Al32AsP31 in Pm was studied in DFT-HSE06, where its calculated direct band gap equals 2.00 eV.
Within DFT-HSE06, orthorhombic TmAlO3 is found to have a formation enthalpy of -3.51 eV/atom.
Within r²SCAN+rVV10, MgB2N2(10-14) surface in R-3m is found to have an ionization potential of 2.36 eV.
cerium uranium antimonide (CeUSb2) in P4/mmm was studied in DFT-r2SCAN, where its mean formation energy of a set of vacancies equals 2.60 eV.
the Nb-Ir-Sn compound NbIr5Sn2 in Cmmm (NSP calculation) was studied in DFT-r2SCAN, where its formation enthalpy equals -0.24 eV/atom.
PtHg2 in P-62m was studied in DFT (LDA), where its formation enthalpy equals 0.02 eV/atom. In the lab, PtHg2 (P4/mmm) shows a formation enthalpy of -44.4 kJ/mol (quoted).
VO2 in P4/nmm was studied in DFT-HSE06, where its calculated band gap equals 4.20 eV. When VO2 (P21/c) is measured, the optical gap is 0.6 eV (threshold of d-d transitions, optical absorption).
the Na-Ca-Mg-Rh compound NaCa2Mg8Rh4 in I4/mmm was studied in DFT-r2SCAN, where its crystallographic density D_x equals 4.04 g/cm^3, its decomposition energy ΔE_d (compound minus competing phases) equals 85 meV/atom, its E_coh per atom equals 3.01 eV/atom and its density of states at the Fermi level equals 0.43 per eV per atom.
Within r²SCAN+rVV10, K2Bi2Ti3O10 in Aea2 is found to have an average electron effective mass of 1.44 m_0.
In2AlN3 in Imm2 was studied in DFT-r2SCAN, where its compression modulus equals 161 GPa.
Within DFT-r2SCAN, Cu2AlBTe4 in I-4 is found to have a formation enthalpy of -0.14 eV/atom.
Within DFT-r2SCAN, Zr4BN(211) surface in Imma is found to have a surface formation energy of 2.02 J m⁻².
mercury molybdenum telluride (HgMo2Te4) in P-3m1 was studied in DFT-HSE06, where its calculated direct band gap equals 1.50 eV.
gadolinium molybdenum oxide (Gd6MoO12) in R-3 was studied in DFT-r2SCAN, where its crystallographic density D_x equals 7.65 g/cm^3, its decomposition energy ΔE_d (compound minus competing phases) equals 0 meV/atom and its E_coh per atom equals 6.81 eV/atom.
Within DFT-r2SCAN, the Hf-Zn-Al compound HfZn2Al in P4/mmm is found to have a shear modulus G of 80 GPa and a Young's modulus (Y) of 195 GPa.
Within DFT-HSE06, RbCu2NbSe2S2 in Ama2 is found to have a formation enthalpy of -0.94 eV/atom.
Sc2PS in R-3m was studied in DFT-r2SCAN, where its crystallographic density D_x equals 3.47 g/cm^3, its decomposition energy ΔE_d (compound minus competing phases) equals -4 meV/atom, its E_coh per atom equals 5.56 eV/atom and its density of states at the Fermi level equals 0.37 per eV per atom.
the Ni-Zn-Ga-Al compound Ni3ZnGaAl in P3m1 was studied in DFT-r2SCAN, where its shear modulus G equals 55 GPa and its Young's modulus (Y) equals 148 GPa.
CsTiTe2 in R-3m was studied in r²SCAN+rVV10, where its surface energy weighted by Wulff facet area fractions equals 0.25 J m⁻², its Wulff area fraction of the main facet family equals 53 %, its flatness of the Wulff polyhedron equals 1, its elongation ratio of the Wulff shape equals 1.44, its sphericity Ψ of the equilibrium particle shape equals 0.88 and its energy of formation of a 5 nm nanocrystal equals -0.956 eV/atom.
Within DFT-r2SCAN, lanthanum bismuth scandium oxide (LaBi12Sc11O36) in P1 is found to have an average volume per atom of 13.9 Å³ per atom.
Ge2Si(310) surface in I4/mmm was studied in DFT-r2SCAN, where its surface formation energy equals 1.04 J m⁻².
potassium yttrium germanide (KY4Ge5) in Cmcm was studied in DFT-PBEsol, where its crystallographic density D_x equals 5.34 g/cm^3, its decomposition energy ΔE_d (compound minus competing phases) equals 33 meV/atom and its density of states at the Fermi level equals 0.52 per eV per atom.
Within vdW-DF-cx, bismuthinite (Bi2S3) in Pnma is found to have a formation enthalpy of -0.43 eV/atom. In the lab, it shows a formation enthalpy of -143 kJ/mol (298 K).
cobalt silicide (CoSi4) in I41/amd was studied in DFT-r2SCAN, where its compression modulus equals 152 GPa.
A (311) slab of vanadium cobalt beryllium silicide (V3Co4Be7Si) in Fm-3m was studied in DFT-r2SCAN, where its surface formation energy equals 2.76 J m⁻².
The (20-23) surface of TaNbN2 in P-6m2 was studied in DFT-r2SCAN, where its surface formation energy equals 2.72 J m⁻².
strontium dysprosium silicide (SrDy3Si4) in P21/m was studied in DFT-r2SCAN, where its average volume per atom equals 22.8 Å³ per atom.
zirconium antimonide (Zr2Sb) in I4/mmm was studied in DFT-r2SCAN, where its crystallographic density D_x equals 7.42 g/cm^3, its decomposition energy ΔE_d (compound minus competing phases) equals -26 meV/atom, its E_coh per atom equals 5.37 eV/atom and its density of states at the Fermi level equals 0.63 per eV per atom.
Within DFT-r2SCAN, ErTi31C31H in C2/m is found to have a compression modulus of 249 GPa.
A (111) slab of cobalt scandium telluride (CoScTe) in F-43m (NSP calculation) was studied in DFT-r2SCAN (remark: may be polar), where its surface formation energy equals 1.41 J m⁻².
ordered Ba0.2Ca0.8Te in R-3m was studied in r²SCAN+rVV10, where its crystallographic density D_x equals 4.56 g/cm^3, its decomposition energy ΔE_d (compound minus competing phases) equals 20 meV/atom and its E_coh per atom equals 4.30 eV/atom.
Within r²SCAN+rVV10, a (102) slab of hafnium tin selenide (HfSnSe3) in Pnma is found to have a surface formation energy of 0.27 J m⁻².